Calculated properties

Compound & Space group & System & Functional & Remark & Result & experiment \\
\hline
VMo₃Ga₂C₂ & P3m1 & v_Mo⁰ (site 2 of 3), 32-atom host supercell, chemical potentials taken from the elemental phases & SCAN & doubtful: it includes the strain energy of another functional's geometry & formation energy 1.08 eV & - \\
KEuPdO₃ & C2/m & (100) surface plane, 18.9 Å thick layer & HISS & - & calculated energy gap 3.06 eV & - \\
CaAg4P2 & P42/mnm & (001) surface, 6.1 Å film & PET-OMat-S (machine-learned potential) & - & γ_surf 0.70 J m⁻² & - \\
CoTeS₂ & R3̄m & V_Co⁰, simulation box of 28 atoms & r2SCAN meta-GGA & - & D(E) averaged from about 0.4 eV below to about 0.4 eV above EF 0.380 states/eV per atom & - \\
CsGdTe₄ & P4/nbm & (100) surface plane, 10.2 Å thick layer & DFT (PBEsol) & - & magnetic moment 1.17 Bohr magnetons per atom & - \\
TiTaWRu & P4mm & - & r2SCAN meta-GGA & - & atomic volume 15.7 A^3/atom & - \\
Ga₄N₃As & Cm & - & OFR2 & - & D(E) averaged from about 0.4 eV below to about 0.4 eV above EF 0.060 states/eV per atom & - \\
LaCmCl₆ & P6̄ & - & LDA (VWN) & - & magnetic moment 0.88 Bohr magnetons per atom & - \\
InGa₆P₃Sb₄ & Cm & Inᵢ⁰, simulation box of 42 atoms & HSE06 hybrid DFT & - & calculated occupied-unoccupied gap 0.000 eV & - \\
Ti₄AuZn & P4/mmm & Zr_Ti (next to 8 Ti and 4 Zn), 1 in every 16 substituted & r2SCAN meta-GGA & - & substitution energy 0.13 eV & - \\
Pt₄SeS₃ & Pm3̄m & - & BEEF-vdW & - & D(E) averaged from about 0.4 eV below to about 0.4 eV above EF 0.522 states/eV per atom; Voigt–Reuss–Hill shear modulus 32.06 GPa; aggregate Young's modulus Y (VRH) 88.76 GPa; polycrystalline Poisson's ratio ν (Hill average) 0.385; longitudinal sound speed in the polycrystalline material 3.839 km/s; speed of sound (shear waves, polycrystal) 1.663 km/s & - \\
GeS2 & Fdd2 & (010) surface, 9.4 Å film & vdW-DF3-opt2 & doubtful: it includes the strain energy of another functional's geometry & γ_surf 0.32 J m⁻² & - \\
β-zinc molybdate & - & (001) surface plane, 7.3 Å thick layer & r2SCAN meta-GGA & - & γ_surf 1.03 J m⁻² & - \\
Ta₂Nb₂CN & P3m1 & (112̄0) surface plane, 6.2 Å thick layer & HSE06 hybrid DFT & - & D(E) averaged from about 0.2 eV below to about 0.2 eV above EF 0.493 states/eV per atom & - \\
BaIrO₃ (barium iridate) & P6₃mc & - & r2SCAN meta-GGA & - & calculated energy gap 0.00 eV & BaIrO3 (9R, C2/m): optical gap 0.15 eV (single crystal, approximate, gap opening below the 180 K magnetic transition) \\
GaTaO₄ (gallium tantalate) & Pna2₁ & (010) surface plane, 13.9 Å thick layer & AM05 & doubtful: it includes the strain energy of another functional's geometry & γ_surf 1.62 J m⁻² & - \\
La₃InO₃ & C2/m & Cᵢ⁰, 28-atom host supercell, chemical potentials taken from the elemental phases & SevenNet-0 (machine-learned potential) & - & formation energy 1.44 eV & - \\
Y₂TaNbSi₂ & P4̄m2 & Nbᵢ⁰, simulation box of 24 atoms & DFT (PBEsol) & - & D(E) averaged from about 0.4 eV below to about 0.4 eV above EF 0.736 states/eV per atom & - \\
Y2NbIr4Si3 & P-4m2 & As substituting for Si (5-fold site), 1 in 12 & r2SCAN meta-GGA & - & D(E) averaged from about 0.4 eV below to about 0.4 eV above EF 0.554 states/eV per atom & - \\
NiAgCu₂Al₆ & P3m1 & - & HSE06 hybrid DFT & - & calculated energy gap 0.00 eV & - \\
In₂AlGa₂P₃S₃ & Pmm2 & - & DFT-LDA & doubtful: it includes the strain energy of another functional's geometry & mixing enthalpy with respect to Pmm2 In₂Ga₃P₃S₃ and Pmm2 In₂Al₃P₃S₃ 11.01 meV/atom & - \\
SrO₂ (strontium peroxide) & C2/c & - & r2SCAN meta-GGA & - & atomic volume 15.0 A^3/atom & SrO2 (I4/mmm): volume 13.76 Å³/atom (diffraction) \\
MnIr₃ & P6₃/mmc & - & HSEsol & not the ground state & atomic volume 13.7 A^3/atom & - \\
Hf₄S₇Se & - & two-dimensional (2D) nanosheet & HSE06+SOC & - & calculated widest gap in the density of states around EF 1.696 eV; calculated occupied-unoccupied gap 1.696 eV & - \\
K₃Na₃Pt₃SbTe₅ & Cm & pair arrangement: intermediate & HISS & doubtful: it includes the strain energy of another functional's geometry & pairwise interaction energy ΔE_int (positive = repulsive) 0.005 eV & - \\
Sc₄CdZnO₈ & F4̄3m & V_Sc⁰, simulation box of 28 atoms & r2SCAN meta-GGA & - & mean outward relaxation of the nearest neighbours around the defect 0.227 Å; largest displacement of a host atom 0.288 Å & - \\
CaYSc₂Se₄ & P2/m & Yᵢ⁰, 32-atom host supercell, chemical potentials taken from the elemental phases & AM05 & doubtful: it includes the strain energy of another functional's geometry & formation energy 3.28 eV & - \\
Ag6Al5 & Cm & neutral Al vacancy (next to 4 Ag and 8 Al), 33-atom cell, Al-rich & HSE06 hybrid DFT & doubtful: it includes the strain energy of another functional's geometry & formation energy 0.57 eV & - \\
Sc2CoAl8 & P4/mmm & neutral Al interstitial, 33-atom cell, from the pure elements & MS1 & doubtful: it includes the strain energy of another functional's geometry & formation energy 1.47 eV & - \\
PbCd₂HgSe₄ & I4̄2m & - & MACE-MPA-0 (machine-learned potential) & - & Debye temperature derived from elastic moduli 103.9 K & - \\
ZrTiVSe₆ & Cm & - & r2SCAN+D3(BJ)-ATM & - & D(E) averaged from about 0.4 eV below to about 0.4 eV above EF 0.370 states/eV per atom; degree of spin polarisation around EF 59.65 %; maximum local spin moment 1.424 μ_B & - \\
MgLaPdAg & R3m & (112̄0) surface plane, 9.3 Å thick layer & r2SCAN+rVV10 & doubtful: it includes the strain energy of another functional's geometry & γ_surf 1.15 J m⁻² & - \\